First-principles data

[DFT-HSE06] zinc-blende InSb (F-43m): theoretical band gap = 0.37 eV; vs experiment: band gap 0.17 eV (ZnS type, 298 K)
[r²SCAN+rVV10] RbTl3Br4 (Pm-3m): theoretical band gap = 2.37 eV
[DFT-r2SCAN] Li4ScTeBr5 (C2/m): theoretical band gap = 2.09 eV
[G0W0 with spin-orbit coupling] demicheleite-(Br) (bismuth sulfide bromide): theoretical band gap = 2.25 eV; vs experiment: band gap 1.88 eV (SbSI type)
[GW (G0W0@r²SCAN)] LiSi2N3 (Cmc21): theoretical band gap = 7.43 eV; vs experiment: optical gap 6.4 eV (the energy of exciton creation, at an unstated temperature, by diffuse reflectance)
[DFT-r2SCAN] YNiGa4 (Cmcm): theoretical band gap = 0.00 eV
[DFT-HSE06] RbSnF3 (Pnma): theoretical band gap = 4.55 eV
[r²SCAN+rVV10] Pt4SiBi2 (P4/nmm): theoretical band gap = 0.00 eV